When unstrained CaS (Fm-3m) is measured, the band gap is 4.5 eV. When CaS [P6₃/mmc] (uniaxial strain ∥ [112̄0]: +0.5%) is calculated with DD-PBE0, the computed band gap is 4.00 eV.

We ran DFT (LDA) on BaPt2B2C [I4/mmm] and found that its computed band gap is 0.00 eV.

When BiSb₃Se₄Te₂ [Cm] is calculated with hybrid DFT (HSE06), the computed band gap is 0.59 eV.

We ran hybrid DFT (HSE06) on ilmenite-type ZnGeO₃ [R3̄] and found that its computed band gap is 4.42 eV.

We ran hybrid DFT (HSE06) on CuYSrSe₃ [Cmcm] and found that its computed band gap is 1.95 eV.

We ran DFT (r2SCAN) on Ga2AlBP4 [P3m1] and found that its computed band gap is 0.94 eV.

When Li2NaInCl6 [R3] (-2.4% biaxial strain in the (10-10) plane, other dimensions held) is calculated with evGW@r²SCAN, the computed band gap is 7.36 eV.

When In0.25Ga0.75N (alloy, wurtzite, P63mc) is measured, the band gap is 2.71 eV (film, spectroscopic ellipsometry). We ran hybrid DFT (HSE06) on Ga₃InN₄ [Amm2] ((001) plane strained biaxially by -1%) and found that its computed band gap is 1.97 eV.

When MgCN₂ [R3̄m] (+1% uniaxial deformation along [0001], cell otherwise fixed) is calculated with DFT-PBEsol, the computed band gap is 3.57 eV.

When Zn₂SSe [P4̄m2] (ε_biax = +2.4% in the (001) plane, all other strains zero) is calculated with DD-RSH-CAM, the computed band gap is 3.21 eV.

When unstrained HfSe2 (P-3m1) is measured, the band gap is 1.24 eV (300 K, transmittance and thermoreflectance). When CdI2-type HfSe₂ (sheared by +3% between the [11̄00] and [0001] axes) is calculated with PBE0, the computed band gap is 1.79 eV.

We ran WC on V₃TiC₂ [P3m1] (in the unit cell of TiTa₃C₂) and found that its computed band gap is 0.00 eV.

When CuHgInTe3 [P1] is calculated with HSEsol, the computed band gap is 0.42 eV.

When GaZnY [P6₃mc] (under 8 GPa) is calculated with HSE12, the computed band gap is 0.00 eV.

As measured, BaTi2O5 (C2) has a band gap of 3.4 eV (single crystal, optical absorption edge). We ran evGW@r²SCAN on BaTi2O5 [Pmmn] and found that its computed band gap is 6.57 eV.

We ran hybrid DFT (HSE06) on Cu₂RhMg [I4/mmm] and found that its computed band gap is 0.00 eV.